At the SevenNet-0 (machine-learned potential) level, NiCu$_{3}$Al$_{2}$ (Cmmm) shows a formation energy of -0.30 eV per atom.
At the hybrid DFT (HSE06) level, KAgO (P4/nmm) shows a lattice constant a of 3.913 Å, a lattice constant c of 6.811 Å, a density of 5.190 g/cm³ and a mean distance to the nearest neighbour of 2.600 Å. Measurements on KAgO (tetragonal, I-4) find a density of 4.04 g/cm³ (X-ray density).
According to DFT (PBEsol), LaBi$_{2}$O$_{4}$I (P4/mmm) has a volume of 19.0 Å³ per atom. Experimentally, LaBi2O4I (P4/mmm) has a volume of 19.32 Å³/atom (diffraction).
At the DFT (PBEsol) level, HfZrNiGa3 (R3m) shows a volume of 15.6 Å³ per atom.
According to SevenNet-0 (machine-learned potential), Cs$_{3}$AgTe (P6$_{3}$/m) has a lowest optical phonon at the zone centre (negative if imaginary) of 21.71 cm⁻¹.
At the DFT (r2SCAN) level, BeCd$_{4}$S$_{2}$Te$_{3}$ (R3m) shows a lowest optical phonon at the zone centre (negative if imaginary) of 21.20 cm⁻¹, a mean lattice thermal conductivity at 300 K of 2.765 W/(m K), a lattice thermal conductivity across the c axis at 300 K of 3.319 W/(m K) and a mean lattice thermal conductivity at 300 K with a single isotope of each element of 2.807 W/(m K).
According to HISS, Y$_{2}$CuAgSn (Pm) has a density of states within about 0.4 eV of the Fermi level of 0.528 states/eV per atom.
According to DFT (PBEsol), Mg$_{2}$CdZnO$_{4}$ (P$\bar{4}$m2) (at 8 GPa) has a computed band gap of 1.42 eV.
According to BEEF-vdW, SrZn (R$\bar{3}$m) has a density of states within about 0.2 eV of the Fermi level of 0.919 states/eV per atom and a mean Fermi velocity of 3.808 10⁵ m/s.
At the DFT (r2SCAN) level, Lu$_{2}$Al$_{2}$GaN$_{5}$ (R$\bar{3}$m) shows a lattice constant a of 3.115 Å, a lattice constant c of 37.58 Å, a density of 8.574 g/cm³, a mean distance to the nearest neighbour of 2.161 Å, a shortest distance from N to its first shell of neighbours of 2.118 Å and a longest distance from N to its first shell of neighbours of 2.292 Å.
According to DFT (PBEsol), K2AuCoO4 (Pm) has a largest spin moment on one atom of 1.454 μB.
According to HISS, AgNi2Ga (P4/mmm) (remark: without LO-TO splitting) has a highest zone-center phonon of 261 cm⁻¹.
According to N12, Ti$_{2}$CuGe (P4/mmm) has a volume of 14.4 Å³ per atom.
At the r²SCAN+rVV10 level, GaTeH (P-1) (remark: without LO-TO splitting) shows a highest zone-center phonon of 4362 cm⁻¹.
According to DFT (PBEsol), NbIr3 (Pm-3m) has an elastic constant C44 of 270.1 GPa, a Poisson's ratio (Hill average) of 0.238, a longitudinal speed of sound in a polycrystal of 5.825 km/s, a transverse speed of sound in a polycrystal of 3.417 km/s and an elastic Debye temperature of 461.1 K.
At the r²SCAN+D3(BJ)-ATM level, SrAg2Ga (R-3m) shows a density of states within about 0.2 eV of the Fermi level of 0.467 states/eV per atom and a mean Fermi velocity of 7.049 10⁵ m/s.
At the DFT (r2SCAN) level, RuCu$_{7}$ (P4/mmm) shows a volume of 11.8 Å³ per atom.
According to DFT (r2SCAN), Ag$_{2}$ZnCl$_{4}$ (I$\bar{4}$) has a formation energy of -0.94 eV per atom.
At the PET-MAD-S 1.6+D3(BJ) (machine-learned potential) level, InAt$_{3}$ (C2/m) shows a formation energy of -0.64 eV per atom.
According to DFT (r2SCAN), sulvanite-type copper vanadium telluride has a formation energy of -0.31 eV per atom.
According to hybrid DFT (HSE06), Tl2TiBr6 (C2/m) (on the lattice of Tl2ZrBr6) has a computed band gap of 2.59 eV.
According to HISS, VCo (Pm-3m) (remark: without LO-TO splitting) has a highest zone-center phonon of 280 cm⁻¹.
According to SCAN, ZnCo$_{3}$Al$_{2}$ (P4/mmm) has a formation energy of -0.44 eV per atom.
At the SOGGA level, Ra2LaSbO6 (R-3) (remark: without LO-TO splitting) shows a highest zone-center phonon of 716 cm⁻¹.
At the DFT (r2SCAN) level, Ca$_{2}$ZnTe$_{3}$ (P6$_{3}$22) shows a density of 4.871 g/cm³, a mean distance to the nearest neighbour of 3.094 Å, a lattice constant a of 7.547 Å, a lattice constant c of 7.304 Å, a mean distance from Ca to its 6 nearest neighbours of 3.124 Å and a mean distance from Zn to its 6 nearest neighbours of 3.079 Å.
According to RPA@r²SCAN, Hf$_{2}$TiRh (P4/mmm) has a formation energy of -0.43 eV per atom.
According to DFT (PBEsol), PtPd2In (P4/mmm) has an elastic Debye temperature of 274.6 K.
According to SevenNet-0 (machine-learned potential), La$_{2}$GeMoO$_{8}$ (I$\bar{4}$) (+1.6% biaxial strain in the (001) plane) has a volume of 14.2 Å³ per atom.
At the HISS level, MoSiGe (P3$_{2}$12) (+0.75% biaxial strain in the (0001) plane) shows a computed smallest direct gap of 1.113 eV, an energy relative to the unstrained cell of 2.015 meV/atom and a mean in-plane stress, positive in tension of 3.081 GPa.
According to TASK, BaZnPH (P3m1) has a hole mass (harmonic mean over directions) of 4.657 m_e.
According to PET-OMat-S (machine-learned potential), MgCu$_{2}$GeTe$_{4}$ (I$\bar{4}$2m) (at 6 GPa) (remark: without LO-TO splitting) has a highest zone-center phonon of 296 cm⁻¹.
According to DFT (PBEsol), NbCoMo$_{4}$ (Cmm2) has a volume of 14.8 Å³ per atom.